Computed values

crystal; symmetry; system; method; computed smallest direct gap [eV]; observed
YScGe2O7; C2; -2.4% biaxial strain in the (001) plane, other dimensions held; DD-RSH-CAM; 8.088; -
TlSbF6; R-3m; +1.5% shear strain between [1-100] and [11-20]; DD-RSH-CAM; 8.343; -
NaLiSrSiO4; I-4; -1% biaxial strain in the (001) plane; evGW0@r2SCAN; 7.999; -
RbScO2; R-3m; -; DD-PBE0; 3.164; -
CaMg2N2; P-3m1; -2.25% uniaxial strain along [0001], other dimensions held; DD-RSH-CAM; 3.745; unstrained CaMg2N2 (trigonal P-3m1): band gap = 3.2 eV (powder, 300 K, diffuse reflectance)
In2GaN3; P-3m1; +1.5% uniaxial strain along [0001], other dimensions held; PBEsol0; 2.134; -
NbYO4; P21/c; -; DFT (PBEsol); 2.201; NbYO4 (C2/c): band gap = 4.1 eV
AlZnScO4; R3m; -3.6% uniaxial strain along [0001]; DFT-LDA; 3.698; -
Cs2H2SSe; Pm; -; DFT (r2SCAN); 3.382; -
SnCu2MgSSe3; Cm; -; SOGGA11-X; 3.083; -
RbB2NbO6; R-3; -; DD-r2SCANH; 5.333; -
SnHf2SiO8; Cmm2; on the lattice of Hf2SnTiO8; WC; 2.197; -